Computed values

Within r²SCAN+rVV10, Si6O7Cl10 in P21/m is found to have a mean atomic volume of 21.0 A^3/atom. In experiments on it, the volume is 22.41 Å³/atom (203 K, diffraction).